Simulation summary

TaNbOs [Cmmm] was studied in DFT-r2SCAN, where its formation enthalpy equals -0.32 eV atom⁻¹.

Within r2SCAN+U, NiMn8Cl18 [P-3m1] is found to have a formation enthalpy of -1.55 eV atom⁻¹.

Within DFT-r2SCAN, aluminium orthovanadate (AlVO4) [P2/c] (spin polarization neglected) is found to have a formation enthalpy of -2.80 eV atom⁻¹.

FeRhF8 [C2/m] was studied in r2SCAN+U, where its formation enthalpy equals -1.90 eV atom⁻¹.

Within r2SCAN+U, CaMn3Al4O12 [Im-3] is found to have a formation enthalpy of -2.79 eV atom⁻¹.

Ba3Al2O5Br2 [I4/mmm] was studied in r2SCAN0, where its formation enthalpy equals -2.96 eV atom⁻¹.

Within DFT-r2SCAN, Rb4Ge4Si3O16 [R3m] is found to have a formation enthalpy of -2.32 eV atom⁻¹.

LiCuO [P4/mmm] was studied in r2SCAN+rVV10, where its formation enthalpy equals -1.20 eV atom⁻¹. In the lab, LiCuO (I4/mmm) shows a formation enthalpy of -391.1 kJ/mol (powder, 298 K, HCl solution calorimetry at room temperature).

Within DFT-r2SCAN, ScCu2Be [Fm-3m] is found to have a formation enthalpy of -0.10 eV atom⁻¹.

RbPt4Si [Cmcm] (spin polarization neglected) was studied in DFT-r2SCAN, where its formation enthalpy equals -0.45 eV atom⁻¹.

ZrOsSi [Ima2] was studied in DFT-r2SCAN, where its formation enthalpy equals -0.91 eV atom⁻¹.

Within DFT-r2SCAN, magnesium tin nitride (MgSnN2) [R-3m] is found to have a formation enthalpy of -0.43 eV atom⁻¹.